Computed values

Formula & Symmetry & System & Theory & Result & experimental value \\
\hline
SnSi5Ge6 & Pm & - & GFN1-xTB (tight binding) & calculated smallest valence-to-conduction band gap at the same k-point 0.380 eV & - \\
YSc2N3 & C2/m & +1.5% biaxial strain in the (001) plane, other dimensions held & PBE & energy relative to the unstrained structure 7.801 meV per atom; mean in-plane normal stress in the tension-positive convention 6.411 GPa & - \\
fluorite-type LaH$_{2}$ & #225 & starting from the I4/mmm structure & PBEsol & mean atomic volume 15 Å³ per atom & volume 15.17 Å³/atom (diffraction) \\
zinc-blende CdTe & F-43m & -4.5% uniaxial strain along [111] & Stillinger-Weber (force field) & softest optical mode frequency at q = 0 (negative if unstable) 171.0 cm^-1 & - \\